DFT results

Crystal; Space group; System; Theory; Remark; Net magnetic moment [μB per atom]; lab value
Mn3TeO6; R-3; -; PBE+U; -; 0.0; -
LiMn₂N₂F₂; Cm, monoclinic; +1% biaxial strain in the (001) plane, other dimensions held; PBE+U; not the ground state; 1.0; -
gamma′-Fe₄C; -; -; AM05; -; 1.6; -
Na₂Mn₂AsSb; P4mm, tetragonal; -; LDA; -; 0.0; -
FeB2SnO6; P-1; -; PBE+U; -; 0.4; -
CrGeO₃; R-3, rhombohedral; -; r2SCAN; -; 0.0; -
Ga₃V₃As₈; P-6, hexagonal; -; PBEsol; -; 0.1; -
CdTiH3F3; Pmmm; -; PBE; -; 0.0; -
GdNi3Sn6; Pmmn; -; PBE+U; -; 0.7; -
Pd₃Fe; Pm-3m, cubic; on the lattice of Co3Fe; LDA; -; 0.9; unstrained Pd3Fe (Cu3Au type, Pm-3m): saturation moment per atom 1.1 μB (polycrystal, atomically ordered, extrapolated to 0 K, magnetisation)
HfNi₁₂Ga₃; P4/mmm, tetragonal; +2% biaxial strain in the (001) plane; PBE; -; 0.0; -
Mn2FeNi3; Pmmm; -3% uniaxial strain along [100], other dimensions held; vdW-DF-cx; -; 0.9; -
YBaCuFeO₅; P4mm, tetragonal; +2.4% biaxial strain in the (001) plane; PBEsol; -; 0.5; -
CoNi₂GeAl₂; P4mm, tetragonal; +1.2% uniaxial strain along [110]; PBE; -; 0.1; -
FePt2Ni; P4/mmm; -; LAK; -; 1.3; -
Sm2TiAlO6; P4/mmm; at 4.5 GPa; PBE; -; 1.1; -
Co₇GeSi; P3m1, trigonal; -; WC; -; 1.0; -
ZnMnSeTe; R-3m, rhombohedral; -; PBE; -; 1.2; -
Hf₂VN₃; I4/mmm, tetragonal; -; TPSS; -; 0.3; -
Ba2RuTaO6; P4/mmm; +3% biaxial strain in the (001) plane; WC; -; 0.1; -
CrVO4; Cmmm; -; PBE; -; 0.5; -
spinel cobalt gallate; -; +2% uniaxial strain along [110], other dimensions held; PBE; -; 0.0; -
CuInSn2O6; Pmm2; -; PBE+U; -; 0.0; -
EuFe₂Pt₄Ga₆; Immm, orthorhombic; -; PBE+U; -; 0.0; -
EuGa₂S₂Se₂; Pm, monoclinic; +1.5% biaxial strain in the (001) plane; PBE; -; 1.0; -
CrZrCN; R3m, rhombohedral; -; PBEsol; not the ground state; 0.5; -
MnNi6Ge6; P6/mmm; -; PBE; -; 0.0; -
SbFeCTe; Pmn21; on the lattice of RuFeCTe; revPBE; -; 0.0; -
CoCuIn₂; P-6m2, hexagonal; at 3 GPa; revPBE; -; 0.2; -
HfTi₂VO₈; Pmmm, orthorhombic; -1% uniaxial strain along [001]; PBEsol; -; 0.1; -
O3-potassium chromium disulfide; -; -; PBEsol; -; 0.7; -
NiFe; P-6m2; -2.4% uniaxial strain along [1-100]; PBE; -; 1.6; unstrained Fe0.5Ni0.5 (alloy, Fm-3m): saturation moment per atom 1.69 μB (experimental value quoted from Swartzendruber et al.)